- Lu2CrFeSi4 [Amm2], no spin: r2SCAN shear modulus G 51 GPa, Young's modulus (Y) 134 GPa
- Tl3SrInTe3 [Fmm2]: r2SCAN+rVV10 B0 31 GPa
- Cs2BeCrBr6 [P21/m]: r2SCAN+rVV10 net spin moment 0.00 μB/atom
- Ag3VO4 [P1]: r2SCAN formation energy from the elements -1.21 eV atom⁻¹
- SmRh2In [Fm-3m]: PBE mass per unit volume 10.29 g/cc, decomposition energy (negative if stable) -15 meV/atom, DOS(EF) 0.37 per eV per atom
- cubic double perovskite Cs2AgInBr6: optB86b-vdW calculated bandgap energy 0.00 eV [expt.: optical gap = 2.36 eV (powder, diffuse reflectance)]
- Na3LuSb2 [Pn-3m]: r2SCAN atomic volume 30.2 Å^3/atom
- ScBeGe [P63/mmc]: PBE atomic volume 15.7 Å^3/atom
- double perovskite La2MgGeO6: r2SCAN atomic volume 11.7 Å^3/atom
- KMnBr3 [Pnma]: a study of an altermagnet's splitting in HSE06 (with r2SCAN+U+rVV10's k-mesh correction) (remark: from a coarse k-mesh) average altermagnetic spin splitting (HSE06) 0.005 eV
- GdMgPt2 [P63/mmc]: PBE maximum on-site magnetic moment 6.96 μB, magnetization 0.00 T, magnitude of the spin polarisation of the Fermi-level density of states 0.0 %, FM stabilisation energy against the most favourable competing order -3 meV per magnetic atom
- Sr2RhTaO6 [I4/m]: r2SCAN formation energy from the elements -2.75 eV atom⁻¹